Calculated properties

trigonal K3HCl2 (space group #164) by M05 → computed band-gap energy 5.59 eV
cubic calcium difluoride, -0.75% uniaxial strain along [111] by DFT-PBEsol (remark: without LO-TO splitting) → highest Γ-point phonon frequency 322 cm^-1; vs measured: unstrained CaF2 (fluorite, Fm-3m): highest zone-centre phonon 320 cm⁻¹ (Raman spectroscopy)
1T-PdSe2 (space group P-3m1), +0.75% shear strain between [0001] and [1-100] by DFT (r2SCAN) → ⟨dNN⟩ 2.527 Å, distance from palladium to the closest atom in its first coordination shell 2.527 Å, maximum distance from Pd to its first-shell neighbors 2.528 Å
tetragonal Cs2SbOF5 (space group #107) by r²SCAN+D3(BJ)-ATM → atomic volume 21.3 Å³ per atom